DFT results

PBEsol run on FeCoB (iron cobalt boride) in Fmmm, no. 69, (110) surface plane, 7.1 Å thin film finished: net spin moment = 1.05 μB per atom
LDA run on scandium monogermanide in Cmcm, no. 63, (010) surface plane, 10.0 Å thin film finished: electronic density of states near the Fermi level (within about 0.2 eV) = 0.558 states/eV per atom
PBEsol run on RuNiSi2 (ruthenium nickel silicide) in P4/mmm, no. 123, (110) surface plane, 6.2 Å thin film finished: vacuum work function = 4.83 eV
PBEsol run on Heusler Co2FeSi, (110) surface plane, 3.9 Å thin film finished: average nearest-neighbor distance = 2.356 Å, film thickness t from the outermost nuclear positions = 2.165 Å, min. internuclear distance = 2.353 Å
PBE run on IrAgCuAl9 intermetallic in P4mm, no. 99, neutral Al vacancy (V_{Al}) (next to 8 Al and 4 Ir), 24-atom cell, chemical potentials of the pure elements (remark: doubtful: it includes the strain energy of another functional's geometry) finished: ΔE_f = 0.09 eV
PBE run on TiCoGe2Si2 in R3m, no. 160, neutral Co-on-Ti antisite defect (Co_{Ti}), 24-atom cell, chemical potentials of the pure elements finished: ΔE_f = 1.63 eV
PET-OMat-S (machine-learned potential) run on lithium niobite in P6_3/mmc, no. 194 finished: atomic volume = 9.9 Å³ per atom [expt.: volume 9.66 Å³/atom (diffraction)]
r2SCAN run on Hf6C5 (hafnium carbide) in C2/m, no. 12, (110) surface plane, 4.7 Å thin film finished: electronic density of states near the Fermi level (within about 0.2 eV) = 0.696 states/eV per atom